SrAl2Ge2 (P-3m1): theory against experiment

Lattice constant c
- calculated, DFT-PBEsol: 7.371 Å
- calculated, DFT-PBE: 7.506 Å
- expt.: 7.443 Å (trigonal CaAl2Si2-type, single crystal, 200 K, single-crystal X-ray diffraction)
- expt.: 7.448 Å (trigonal CaAl2Si2-type, 300 K, powder X-ray diffraction)

Lattice constant a
- calculated, DFT-PBEsol: 4.215 Å
- calculated, DFT-PBE: 4.268 Å
- expt.: 4.216 Å (trigonal CaAl2Si2-type, single crystal, 200 K, single-crystal X-ray diffraction)